With DFT-r2SCAN, we obtain for the Co₂PS₃ (001) surface (space group P2₁, monoclinic) an energy of adsorption of H₂O (r²SCAN meta-GGA) of -0.69 eV, an energy of adsorption of NH₃ (r²SCAN meta-GGA) of -0.93 eV and an E_ads(H₂O) − E_ads(NH₃) (r2SCAN) of 0.234 eV.
With DFT-r2SCAN, we obtain for the TaRu₃ (202̄1) surface (space group P6₃/mmc, hexagonal) a surface energy per unit area of 2.73 J/m2.
As measured, La4Ti3O12 (R-3) has a band gap of 3.95 eV (powder, diffuse reflectance onset) and an optical gap of 3.9 eV (at an unstated temperature, from a diffuse-reflectance Tauc plot, on a powder). With DFT-HSE06, we obtain for La4Ti3O12 (space group R-3) a computed lowest direct bandgap of 4.57 eV and a bandgap calculated with spin–orbit coupling (SOC) of 4.55 eV.
Calculations on the NiP (010) surface (space group Pbca, orthorhombic) with the study of adsorption in HSE06+D4 (starting from r2SCAN's structures) yield an E_ads of COOH (HSE06+D4) of -1.14 eV.
When NaVO3 (Pnma) is measured, the volume is 13.85 Å³/atom (diffraction). With DFT-r2SCAN, we obtain for β-NaVO₃ a volume per atom of 13.7 Å3/atom.
With r2SCAN+rVV10, we obtain for CeZnSbO (space group P4/nmm, tetragonal) an equilibrium crystal shape (ECS) elongation of 1, an equilibrium morphology flatness of 1.15, a ⟨γ⟩_Wulff of 0.84 J/m2, an E_f of a 5 nm nanoparticle of -1.746 eV per atom, a Wulff crystal sphericity of 0.94 and a contribution of {001} to the surface area of the equilibrium crystal shape (ECS) of 0.0 %.
Calculations on HfZr₂₆P₂₇ (space group Fm3̄m, cubic) with DFT-r2SCAN yield an E_form of -1.51 eV per atom.
Calculations on PdCrTe4 (space group P2/m) (orbitals: Cr Pd Te) with r2SCAN+rVV10 yield a relative contribution of chromium s orbitals to the Fermi-level density of states of an unsupported layer of 0.00 %, a proportion of chromium d states in the Fermi-level density of states of the isolated monolayer of 10 %, a relative contribution of palladium s orbitals to the Fermi-level density of states of an unsupported layer of 0.00 %, a proportion of palladium d states in the Fermi-level density of states of the isolated monolayer of 6 %, a relative contribution of tellurium s orbitals to the Fermi-level density of states of an unsupported layer of 2 % and a proportion of tellurium p states in the Fermi-level density of states of the isolated monolayer of 78 %.
With DFT-r2SCAN, we obtain for Hf₄₈PN₁₅ (space group R3̄, rhombohedral) (nonmagnetic calculation) an E_form of -1.00 eV per atom.
With DFT-r2SCAN, we obtain for the Ta₃Sn (310) surface (space group Pm3̄n, cubic) a workfunction of 4.12 eV.
With DFT-r2SCAN, we obtain for EuMgPd (space group Pnma) (remark: the magnetic order is undecided) a magnetic moment per atom of 2.37 μ_B/atom.
Calculations on AgGaOS (space group P2₁/c, monoclinic) with DFT-r2SCAN yield an E_form of -1.01 eV per atom.
With PBE0, we obtain for CuZr₃(P₂O₇)₄ (space group P1, triclinic) an E_form of -2.44 eV per atom.
Calculations on the (20-3) surface of CaLa8Ir4 (space group C2/m) with DFT-r2SCAN (remark: perhaps lowered by a distortion) yield a surface energy per unit area of 0.59 J/m2.
With a search for surface states (r2SCAN+rVV10), we obtain for Cu₂MgSiTe₄ (space group I4̄2m, tetragonal) a computed band gap narrowing due to unoccupied surface states of 0.03 eV, a computed extent of occupied surface states into the band gap of 0.00 eV and a computed total in-gap energy width of surface states of 0.03 eV.
With BEEF-vdW, on RPBE's structures, we obtain for the (110) surface of Ni2RhS4 (space group Imma) an energy of adsorption E_ad of hydrogen at the BEEF-vdW level of -0.18 eV, an energy of adsorption E_ad of sulfur at the BEEF-vdW level of 0.24 eV and an E_ads(H) − E_ads(S) (BEEF-vdW) of -0.42 eV.
With r2SCANh, we obtain for Li₁₂AuPa₃Se₁₆ (space group C2, monoclinic) a magnetic moment per atom of 0.00 μ_B/atom.
With r2SCAN+U, we obtain for the (101) surface of BaMg2V2O8 (space group I41/acd) (on: anion) an energy of adsorption E_ad of H bound to an anion of -0.07 eV.
With DFT-r2SCAN, we obtain for CrBe₇Sn₈Sb₁₆ (space group I4̄, tetragonal) (remark: the magnetic order is undecided) a magnetic moment per atom of 0.12 μ_B/atom.
With DFT-r2SCAN, we obtain for the (110) surface of Bi2Pt2O7 (space group Fd-3m) a surface energy per unit area of 1.11 J/m2.
With HSE06+D3, we obtain for RbCdCl3 (space group Pnma) a computed lowest direct bandgap of 5.30 eV, a bandgap calculated with spin–orbit coupling (SOC) of 5.14 eV, a mass density of 3.84 g/cm3 and an energy relative to competing phases of -36 meV atom⁻¹.
Calculations on the Mn₃FeGe₂ (010) surface (space group Ibam, orthorhombic) (nonmagnetic calculation) with r2SCAN+rVV10 yield a workfunction of 4.58 eV.
Calculations on Ca₄P₂O (space group I4/mmm, tetragonal) with r2SCAN+rVV10 yield an E_form of -1.93 eV per atom.
With DFT-r2SCAN, we obtain for the TaIr₂Zn (112) surface (space group I4/mmm, tetragonal) (remark: on (112), C next to Ta, H to Ir) a final-state energy for CH₄ dissociation onto adjacent sites (r2SCAN) of -0.16 eV.